Within PBE+D3(BJ), ZrSnSe4 in P-3m1 (-2.4% biaxial strain in the (0001) plane) is found to have a volume of 24 Å³/atom.
Within DFT-PBEsol, the calcium lead titanium oxide Ca2PbTiO6 in No. 87 is found to have an energy of formation of -2.5 eV/atom.
CsCl-type cobalt monosilicide (constrained to the CoAl lattice) was studied in DFT-PBEsol, where its bulk modulus equals 155 GPa. Experiment gives unstrained CoSi (P213) a bulk modulus of 207 GPa.
the Ir-Co-Al compound IrCoAl2 in No. 123 (+3.6% [001] uniaxial strain, lateral dimensions fixed) was studied in DFT-PBE, where its density of states within about 0.2 eV of the Fermi level equals 0.328 states/eV per atom, its mean Fermi velocity equals 4.282 10⁵ m/s, its spin polarisation near the Fermi level equals 47.30 % and its largest spin moment on one atom equals 0.391 μB.
Within DFT-PBE, CsCl-type MnHg (under biaxial strain of +3% in the (111) plane) is found to have a density of states within about 0.4 eV of the Fermi level of 0.632 states/eV per atom, a largest spin moment on one atom of 3.893 μB and a mean in-plane stress, positive in tension of 4.311 GPa. Experiment gives unstrained MnHg (Pm-3m) an ordered moment of 3.9 μB (for Mn, neutron diffraction).
TiWCN in P3m1 (-2% uniaxial strain along [0001]) was studied in DFT-PBEsol, where its volume equals 10 Å³/atom.
W3MoO12 in P4/mmm (+1% biaxial strain in the (001) plane) was studied in SevenNet-0 (machine-learned potential), where its volume equals 15 Å³/atom.
Within PBEsol+U, RbLuTi2O6 in Amm2 is found to have a volume of 12 Å³/atom.